Crystal & Space group & System & Functional & Remark & Computed band gap [eV] & observed \\
\hline
IrNb & P4/mmm & uniaxial strain ∥ [100]: -1.5%, transverse dimensions constant & SCAN & - & 0.00 & unstrained IrNb (phase not stated): band gap 0 eV (a metal, no gap) \\
SnS2 & Ibam & - & DD-r²SCANH & - & 3.75 & SnS2 (P-3m1): band gap 2.34 eV (indirect absorption edge at 5-300 K) \\
In2GaSb2As & P3m1 & - & vdW-DF-C09 & - & 0.00 & - \\
TaV$_{4}$Zr & F$\bar{4}$3m & - & DFT-HSE06 & - & 0.00 & - \\
Cu$_{2}$GeO$_{3}$ & Imm2 & - & HISS & doubtful & 2.14 & - \\
Mg2BeHg3Se3Te3 & Cm & - & TASK & - & 1.35 & - \\
CGe$_{7}$ & Pm & - & DFT-HSE06 & - & 0.00 & - \\
Ir$_{3}$Nb & Pm$\bar{3}$m & uniaxial strain ∥ [111]: +2% & DFT-HSE06 & - & 0.00 & - \\